Computed values

According to HSEsol, Hf₃Sc₃Ru₄Ir₂ (P4/mmm) has a density of states within about 0.4 eV of the Fermi energy of 0.194 states/eV per atom.

According to optB88-vdW, Cs₂RbIrF₆ (I4/m) has a computed band gap Eg of 2.51 eV.

According to DFT (r2SCAN), BaLaFeSnO₆ (Pc) (FM) has a largest local magnetic moment (spin contribution) of 4.044 Bohr magnetons.

At the optB88-vdW level, TiFePb (P6₃/mmc) (remark: not the ground state) shows a density of states within about 0.2 eV of the Fermi energy of 1.246 states/eV per atom and a DOS spin polarization near EF of -46.49 %.

At the PET-MAD-S 1.6 (machine-learned potential) level, Zr3Au2 (I4/mmm) shows a volume per atom of 20.6 Å³/atom.

At the SG4 level, PbLaN (P4/nmm) (remark: without LO-TO splitting) shows an ω_max(Γ) of 461 1/cm.

According to DFT (LDA), Sc₅Pt₄Li (P4/mmm) ((001) biaxial strain, ε = -0.8%) has a density of states within about 0.2 eV of the Fermi energy of 0.783 states/eV per atom.

At the DFT (PBEsol) level, Ti₅C₄ (I4/m) (lattice fixed to that of Ti₅N₄) shows a mean distance to the closest neighbouring atom of 2.032 Å and a mean C-site bond distance (CN = 6) of 2.092 Å.

According to DFT (PBEsol), D022 TaPd3 (I4/mmm) (at 5 GPa) has a volume per atom of 14.6 Å³/atom. Experimentally, TaPd3 (I4/mmm) at ambient pressure has a volume of 15.01 Å³/atom (diffraction).

According to PBEsol+SOC, Fe2ZnSi (P4/mmm) (+1.5% uniaxial strain along [001]) has a density of states within about 0.2 eV of the Fermi energy of 0.911 states/eV per atom, a largest local magnetic moment (spin contribution) of 0.718 Bohr magnetons and a maximum magnitude of the site-projected orbital moment of 0.032 Bohr magnetons.

At the PET-OMat-S (machine-learned potential) level, SrCaP₄ (C2) (remark: doubtful: it relaxed to a cell whose proportions differ from the given one's by over 8%) shows a volume per atom of 22.2 Å³/atom.

At the DFT (LDA) level, CaMgGe (P6̄2m) shows a VRH shear modulus G of 46.44 GPa, an E_VRH of 108.7 GPa, an elastic stiffness constant C11 of 113.0 GPa, an elastic stiffness constant C12 of 22.72 GPa, an elastic stiffness constant C13 of 27.72 GPa and an elastic stiffness constant C33 of 111.0 GPa.